crystal	space group	theory	remark	result	lab value
Th4Ni3Rh	P21/m	PBEsol	-	energy of formation -0.52 eV per atom	-
polonium diiodide (PoI2)	No. 12	r2SCAN+rVV10	-	volume 41.6 Å³ per atom	-
monoclinic samarium oxide	-	the Hubbard-I limit (on PBEsol, with multiplets scaled to measurement)	-	f ion's valence in the Hubbard-I limit 3; energy to bring an electron from the filled bands into the f shell, in the Hubbard-I limit 4.4 eV	-
Li2MnOS	Imma	r2SCAN	-	volume 12.3 Å³ per atom	-
bulk Janus 3R-molybdenum sulfide selenide	-	GW (G0W0 from r2SCAN)	-	calculated band gap 1.26 eV	MoSeS (P3m1): band gap 1.96 eV (film, 1 layer, 13 K, scanning tunnelling spectroscopy)
K3Li3As2	R-3m	r2SCAN	-	volume 28.4 Å³ per atom	-
Nb2EuB6	No. 191	r2SCAN	-	shear modulus 202.6 GPa; Young's modulus 466 GPa	-
lithium borohydride (LiBH4)	No. 186	HSE06	-	calculated least direct gap 7.74 eV	-
sodium barium orthovanadate (NaBaVO4)	No. 156	r2SCAN+U	-	volume 15.3 Å³ per atom	-
Ta4Os3Ni5Te8	No. 1	r2SCAN+rVV10	-	calculated band gap 0.00 eV	-
U2Fe3Rb2O10	No. 1	PBEsol	the magnetic order is undecided	net moment 0.23 μB per atom	-
BaCu2O3	I41/amd	r2SCAN	-	density 6.02 g/cm³; energy above competing phases 40 meV/atom; cohesive energy 4.52 eV/atom	-
Au3PtCs5	No. 63	r2SCAN	-	volume 42.3 Å³ per atom	-
copper(III) oxide (Cu2O3)	No. 43	r2SCAN+rVV10	-	volume 9.6 Å³ per atom	-
boron subarsenide (B6As)	-	diffusion Monte Carlo on cohesion (with LDA's fixed nodes, against r2SCAN+rVV10)	-	correction by diffusion Monte Carlo to the cohesive energy -0.22 eV per atom	-
germanium telluride (GeTe)	No. 36	r2SCAN+rVV10	-	energy of formation -0.01 eV per atom	GeTe (R3m): formation enthalpy -33.5 kJ/mol
OsNi2HfB2	No. 180	r2SCAN	-	net moment 0.00 μB per atom	-
Ni5K	No. 191	r2SCAN	-	volume 14.2 Å³ per atom	-
Np2RbO6	No. 11	r2SCAN	-	largest atomic moment 1.60 μB; magnetisation 0.00 T; lead of parallel spins over the best other order -5 meV per magnetic atom	-
Ru2LaAs2	No. 139	BEEF-vdW	-	net moment 0.00 μB per atom	-
EuPdSb	Pnma	r2SCAN	-	net moment 0.00 μB per atom	-
Be2TiSi2	No. 164	r2SCAN	-	energy of formation -0.12 eV per atom	-
MnBe2O3	No. 9	r2SCAN	-	volume 8.5 Å³ per atom	-
ScZn3RbS5	No. 160	HSEsol	-	calculated least direct gap 3.25 eV; density 3.84 g/cm³; energy above competing phases 31 meV/atom	-
Li2NbO2F	P63/mmc	PBEsol	-	density 4.85 g/cm³	-
Cs2KSb	Cmcm	PBE	-	net moment 0.00 μB per atom	-
ThFeSi	I41md	r2SCAN	-	energy of formation -0.44 eV per atom	-
AgTlS	No. 63	HSE06	-	calculated band gap 1.46 eV	-
CdNa2Cl4	No. 55	r2SCAN+rVV10	-	energy of formation -1.84 eV per atom	-
YAuSb	P63/mmc	r2SCAN	-	density 8.74 g/cm³; energy above competing phases 1 meV/atom; cohesive energy 4.36 eV/atom; states at Fermi level 0.10 per eV per atom	-
Au2CaO4	No. 88	HSE06	-	calculated band gap 3.36 eV	-
LaPCl	No. 12	r2SCAN+rVV10	-	net moment 0.00 μB per atom	-